PBEsol+D3(BJ) run on Na (Im3̄m, cubic) finished: volume = 32.6 Å³ per atom; vs expt.: volume 37.98 Å³/atom (78 K, diffraction)
HSE06@PBE run on Mg₂KCsF₆ (Fm3̄m, cubic) finished: calculated band gap = 8.83 eV
Stillinger-Weber (force field) run on Zn₈SeS₃Te₄ (I4̄m2, tetragonal) finished: bulk modulus = 86 GPa
r²SCAN run on (100) C54 TiGe₂ surface (Fddd, orthorhombic), 3.7 Å thick finished: work function = 4.06 eV